First-principles data

- VMoC (I-4m2, no. 119): DFT (LDA) DOS within ~0.2 eV of E_F 0.698 states/eV per atom
- Hf2ZrTa3N6 (P-62m), (10-10) surface, 9.2 Å film: DFT-PBE calculated bandgap energy 0.00 eV
- BaAg2S2 (P-3m1): DFT-PBEsol ΔE_f -0.89 eV atom⁻¹
- wurtzite GaSb, (11-20)-oriented surface, thickness t = 6.4 Å: SevenNet-0 (machine-learned potential) γ_surf 0.31 J/m²
- Co3Au (Pm-3m), (111) surface, 8.4 Å film: DFT-PBE work function 5.07 eV
- Mo2S3Te (P3m1), neutral Mo vacancy (next to 3 S and 3 Te), 24-atom cell: DFT (LDA) (remark: doubtful: the moment doesn't fit the electron count, so bands are partly filled on this k-mesh) total spin magnetic moment of the cell 0.632 Bohr magnetons, max. atomic spin moment m_s 0.080 Bohr magnetons
- Bi2Te3, P(Te) (6-fold site) in a sheet, 1 out of 21: DFT-PBE work function 5.36 eV
- Sc3In2N5 (I4/mmm), (110) surface, 9.2 Å film: DFT-PBE γ_surf 0.91 J/m²
- ZrV2CN2 (P3m1, no. 156), (11-20)-oriented surface, thickness t = 4.5 Å: DFT-PBEsol γ_surf 2.61 J/m²
- Li3Ga2 (R-3m, no. 166), (0001)-oriented surface, thickness t = 13.8 Å: revPBE work function 3.89 eV
- Ge3N4 (I-43d, no. 220), neutral V(Ge), supercell size: 28 atoms: PBE+D3(BJ) total spin magnetic moment of the cell 4.001 Bohr magnetons, max. atomic spin moment m_s 0.483 Bohr magnetons
- L12 AuAg3 (Pm-3m, no. 221): DFT-PBEsol cell volume per atom 16.7 Å3/atom
- scheelite-type ZrSiO4: PET-OMAD-S (machine-learned potential) cell volume per atom 9.8 Å3/atom [observed: volume 9.81 Å³/atom (diffraction)]
- Fe2CoMn (P4/mmm, no. 123), (110)-oriented surface, thickness t = 5.9 Å: DFT-PBEsol ⟨d_NN⟩ 2.380 Å, film thickness measured between the outermost atomic centers 4.209 Å, minimum distance between any two atoms 2.349 Å
- SnSi2Ge3 (P3m1, no. 156), neutral Sn(Ge) (site 1 of 6), 48 atoms per supercell, pure elements as reference: PET-OMat-S (machine-learned potential) energy of formation 0.20 eV
- ordered MgS0.5Se0.5 (P-4m2, no. 115), Cl(Se), 1 out of 8: BLYP+D3(BJ) (remark: doubtful: it includes the strain energy of another functional's geometry) substitution energy E_sub 1.41 eV